First-principles data

HSE06 predicts that Mg2 O3 Zn1 (Cmcm) has a calculated bandgap energy of 3.78 eV.
r2SCAN predicts that K2 O7 Ti3 (P21/m) has a ΔE_f of -3.04 eV per atom.
r2SCAN predicts that a C3 N6 Sm2(01-12) slab (R-3c) (remark: 4f levels left out) has an ionization potential of 6.02 eV.
r2SCAN+rVV10 gives the (100) surface of Bi3InO6 (Ia-3) an ionization potential (semilocal DFT) of 4.21 eV and an electron affinity (semilocal DFT) of 1.59 eV.
r2SCAN predicts that Ta5 W4 (I4/mmm) has a modulus of rigidity of 65 GPa and an elastic modulus of 180 GPa.
r2SCAN predicts that a C1 Gd2 I1 N3(041) slab (Cmmm) has a γ_surf of 0.74 J m⁻².
PBEsol ΔSCF, scaled to measurement predicts that grossular garnet Ca3Al2Si3O12 has an estimated E_abs (Ce³⁺, lowest 4f→5d) of 2.65 eV.
r2SCAN predicts that Ge1 O6 Si2 (C2) has an average volume per atom of 12.9 Å³/atom.
r2SCAN predicts that Ga1 La3 Te2 (Fddd) has a magnetic moment of 0.00 μB per atom.
r2SCAN+U ΔSCF, scaled to measurement predicts that Br8 K2 Sr3 (C2) has a lowest Ce³⁺ 4f–5d absorption energy of 3.37 eV and a Ce³⁺ 5d–4f emission energy of 3.25 eV.
r2SCAN+U gives O6 Ti2 W1 (P21/c) (remark: the magnetic order is undecided) a maximum on-site magnetic moment of 0.95 μ_B, a J_s of 0.24 T and an energy of the lowest non-ferromagnetic order relative to the ferromagnetic state of 0.0 meV per magnetic atom.
r2SCAN gives a Co5 Ga1 Mn6(11-20) slab (P3m1) a γ_surf of 2.16 J m⁻².
r2SCAN+rVV10 gives Ge1 Sc1 Te4 (Cmc21) a compression modulus of 26 GPa.
r2SCAN gives MgTi3N4 (C2/m) a ΔE_f of -1.77 eV per atom.
r2SCAN gives τ7-Fe2Al3Si3 a calculated bandgap energy of 0.00 eV.
r2SCAN+rVV10 predicts that Ni1 Sn4 Sr1 (Cmcm) has a theoretical density of 7.12 g/cm³, a formation energy with respect to competing phases of 49 meV per atom, an atomization energy per atom of 3.80 eV per atom and a D(E_F) of 0.47 per eV per atom.
r2SCAN predicts that a Gd1 La1 O2(100) slab (I41/amd) has a γ_surf of 0.80 J m⁻².
r2SCAN predicts that Hf1 O4 Sn1 (P2/c) has a theoretical density of 8.27 g/cm³, a formation energy with respect to competing phases of 29 meV per atom and an atomization energy per atom of 6.30 eV per atom.
HSE06 predicts that O4 Sc1 Y1 (Cm) has a calculated lowest direct bandgap of 5.60 eV.
r2SCAN+rVV10 predicts that the (100) surface of Mg2Cd2Te3Se (P-4m2) has a γ_surf of 0.44 J m⁻².
r2SCAN predicts that Ag1 Sb1 Te1 (C2/m) has a theoretical density of 6.68 g/cm³, a formation energy with respect to competing phases of 45 meV per atom, an atomization energy per atom of 2.60 eV per atom and a D(E_F) of 0.20 per eV per atom.
r2SCAN predicts that the (101) surface of Mo2CuAl5 (P4/mmm) has a work function Φ of 4.59 eV.
HSE06 gives In3 O7 Sb1 (Pnma) (spin polarization neglected) a calculated bandgap energy of 2.58 eV.
r2SCAN gives Li2In2SiS6 (Cc) a r2SCAN electronic dielectric constant of 4.79.
r2SCAN+rVV10 gives C2 Se1 U2 (C2/c) a maximum on-site magnetic moment of 1.75 μ_B, a J_s of 0.00 T, a magnitude of the spin polarization at the Fermi level of 0.00 % and an energy of the lowest non-ferromagnetic order relative to the ferromagnetic state of -12 meV per magnetic atom.
HSE06 gives As7 Co1 Hg8 P8 (P1) a calculated lowest direct bandgap of 0.42 eV.
r2SCAN predicts that Ag2 Ga2 S1 Se3 (C2) has a compression modulus of 52 GPa.
RPBE predicts that a Co4 Mn1 S8(11-1) slab (C2/m) has an adsorption energy of atomic hydrogen at the GGA-RPBE level of 0.06 eV.
r2SCAN predicts that interstitial Li in Mo8Ga41 (R-3) (remark: with one Ga atom pushed out of its site, with the framework broken) has a binding energy E_b of one inserted Li atom of 0.28 eV.
r2SCAN predicts that a Ge1 Nb1 Zr1(103) slab (Pnma) has a work function Φ of 4.01 eV.
a hydrogen-like model (on r2SCAN+rVV10's band mass) gives Cl on As's site in InGaAsP (R3m) (remark: a hydrogen-like estimate) a depth of the deepest CTL from the closest band edge (HSE06 hybrid functional) of 0.03 eV.
r2SCAN's bands and phonons, by Fröhlich's formula predicts that Al1 Mn1 Si1 (I4mm) has a dimensionless Fröhlich carrier–phonon coupling (greater of α_e and α_h, r²SCAN phonons) of 0.5.